PET-OMat-S+D3(BJ) (machine-learned potential) gives PtSnS4 (space group No. 10) a mean atomic volume of 19.8 Å³ per atom.

GGA-PBEsol predicts that LuGe2TaO6 (space group No. 123) has a mean atomic volume of 13.6 Å³ per atom.

GGA-PBE predicts that Sc2YN3 (space group No. 164) (ε_[1-100] = +0.8%, uniaxial) has a mean atomic volume of 12.6 Å³ per atom.

GGA-PBE gives NbTa5N3 (space group No. 8) ((001)-plane biaxial strain: +1%) a mean atomic volume of 13.6 Å³ per atom.

GGA-PBEsol predicts that spinel trisilicon tetranitride ((110)-plane biaxial strain: +1.6%) has a mean atomic volume of 8.5 Å³ per atom. When unstrained Si3N4 (P63/m) is measured, the volume is 10.39 Å³/atom (150 K, diffraction).

GFN1-xTB (tight binding) gives nevskite (bismuth monoselenide) a mean atomic volume of 26.7 Å³ per atom. As measured, BiSe (Fm-3m) has a volume of 26.87 Å³/atom (diffraction).

GGA-PBEsol predicts that BaCl2 (barium dichloride) (space group No. 62) ((001)-plane biaxial strain: -3.6%) has a mean atomic volume of 27.1 Å³ per atom. As measured, unstrained BaCl2 (Pnma) has a volume of 29.24 Å³/atom (diffraction).

r²SCAN predicts that CuLiO (space group No. 15) (at 2.5 GPa) has a mean atomic volume of 10.9 Å³ per atom. In experiments on CuLiO (I4/mmm) at ambient pressure, the volume is 11.50 Å³/atom (diffraction).

GGA-PBE gives tetragonal strontium tin oxide (at 7.5 GPa) a mean atomic volume of 13.1 Å³ per atom. As measured, SrSnO3 (Pnma) at ambient pressure has a volume of 13.13 Å³/atom (diffraction).

PET-MAD-S 1.6 (machine-learned potential) predicts that AlZn2V (space group No. 123) ((100)-plane biaxial strain: -1%) has a mean atomic volume of 13.5 Å³ per atom.

PBE+D3(BJ) gives AlIn3P2As2 (space group No. 25) ((001)-plane biaxial strain: +3%) a mean atomic volume of 26.0 Å³ per atom.

GGA-PBE gives Bi5Hf3La (space group No. 189) (at 3 GPa) a mean atomic volume of 37.9 Å³ per atom.

PET-OMAD-S (machine-learned potential) gives SnZnCSe (space group No. 24) (ε_[010] = -1.5%, uniaxial) a mean atomic volume of 19.1 Å³ per atom.

GGA-PBEsol gives Zn2Cd2MgTe5 (space group No. 44) ((001)-plane biaxial strain: -2%) a mean atomic volume of 30.9 Å³ per atom.

PET-OMat-S (machine-learned potential) predicts that NbTa2Si6 (space group No. 21) has a mean atomic volume of 14.7 Å³ per atom.

PBE+D2 predicts that YAl2N3 (space group P-3m1) has a mean atomic volume of 12.5 Å³ per atom.

PET-OMat-S (machine-learned potential) predicts that InAgAsCl (space group No. 24) ((001)-plane biaxial strain: +1%) has a mean atomic volume of 30.5 Å³ per atom.

PET-MAD-S 1.6 (machine-learned potential) predicts that ordered In0.25Al0.75Sb (space group No. 115) has a mean atomic volume of 30.8 Å³ per atom.

PBE+D3(BJ) predicts that ordered In0.75Ga0.25Se (space group No. 156) (ε_[1-100] = +1.5%, uniaxial) has a mean atomic volume of 28.4 Å³ per atom.

GGA-PBE predicts that MgLa2TiO6 (space group P21/c) (+3% biaxial strain in the (001) plane) has a mean atomic volume of 13.0 Å³ per atom. Experiment gives unstrained MgLa2TiO6 (P21/c) a volume of 12.10 Å³/atom (diffraction).

EAM (force field) predicts that AuCu2 (space group P-3m1) (-3% uniaxial strain along [0001]) has a mean atomic volume of 13.1 Å³ per atom.

SCAN predicts that CaF2-type platinum dialuminide has a mean atomic volume of 16.8 Å³ per atom. Experiment gives it a volume of 17.20 Å³/atom (diffraction).

MACE-MPA-0 (machine-learned potential) gives ordered FeGe0.5Si0.5 (space group No. 4) (at 3 GPa) a mean atomic volume of 11.5 Å³ per atom.

AM05 predicts that fcc palladium has a mean atomic volume of 14.5 Å³ per atom. As measured, it has a volume of 14.71 Å³/atom (diffraction).

GGA-PBE gives Li3As (trilithium arsenide) (space group No. 194) a mean atomic volume of 16.1 Å³ per atom. When it is measured, the volume is 16.27 Å³/atom (diffraction).

r²SCAN predicts that GaScCu2O4 (space group No. 164) has a mean atomic volume of 11.9 Å³ per atom.

GGA-PBEsol gives elemental bismuth-V a mean atomic volume of 29.9 Å³ per atom. Experimentally, Bi (R-3m) has a volume of 35.38 Å³/atom (diffraction).

MACE-MPA-0 (machine-learned potential) gives MgSb2O5 (space group Cmcm) a mean atomic volume of 14.4 Å³ per atom.

r²SCAN predicts that Si7C6Ge (space group Cm) has a mean atomic volume of 12.1 Å³ per atom.

LDA gives HfPtSe4 (space group P-3m1) a mean atomic volume of 21.7 Å³ per atom.

GGA-PBEsol gives InScB2O6 (space group No. 148) (ε_[1-100] = +1.2%, uniaxial) a mean atomic volume of 10.3 Å³ per atom.

MACE-MPA-0 (machine-learned potential) predicts that GeSi4C4Sn (space group No. 156) ((10-10)-plane biaxial strain: +1%) has a mean atomic volume of 13.6 Å³ per atom.